Computed values

formula  symmetry  system  theory  calculated energy band gap [eV]  measured
AuLaO₂  R3̄m  under 8 GPa pressure  HISS  3.99  -
LuN₄Sc₃  P6̄m2  -  HSE06  1.47  -
PtSn₄  Ccce  -  N12  0.00  band gap 0 eV (orthorhombic PtSn4 type, metallic, no gap)
chalcopyrite CuInS2  I-42d  -  LAK  0.66  band gap 1.55 eV (bulk)
PdRu₅Si₄  P4/mmm  -  PBEsol  0.00  -
MgBe2SeS2  Cc  +1.2% uniaxial strain along [001]  PBE0-1/3+SOC  5.03  -
BrCsF₂Sn  Cm  -  SOGGA  2.82  -
TiTaNi2Al4  Pmm2  -3% uniaxial strain along [001], other dimensions held  optPBE-vdW  0.00  -
C₂SiZr  P3m1  (0001) plane strained biaxially by +1.2%  QSGW  1.50  -
Br₆HfK₂  C2/m  using the Tl₂HfBr₆ cell parameters  PBEsol  3.16  -
VRh  Cmmm  +4.5% biaxial strain in the (100) plane, other dimensions held  HSE06  0.00  -
P₄TaVW₂  P6̄m2  -  PBEsol  0.00  -
O₆Sn₂Zr  P3̄1m  -  PBEsol  3.14  -
RbAgBr2  R-3m  on the lattice of RbKBr2  HSE06  3.38  -
CsRbTe  F4̄3m  -  HSE06  2.58  -
Al₃PtTa₂  R3̄m  using the Ta₂CoAl₃ cell parameters  HSE06  0.00  -
Sb₂Se₃  P3̄m1  -  rev-vdW-DF2  0.00  Sb2Se3 (Pnma): band gap 1.15 eV
Ba6NaCd2In3  Immm  +1% biaxial strain in the (010) plane  HISS+SOC  0.00  -
PdTa  Pmma  -  LDA  0.00  -
AlBr₆CdRb  P312  -  DD-RSH-CAM  6.25  -
AlGaPdRu  Pmmm  -  r²SCAN  0.00  -
Mg₃SnTe₄  P4/mmm  -  HSE12s  0.00  -
Nb₂ScZn₆  P6/mmm  -  HSE06  0.00  -
PdSiV₆  Pm3̄  -  PBEsol  0.00  -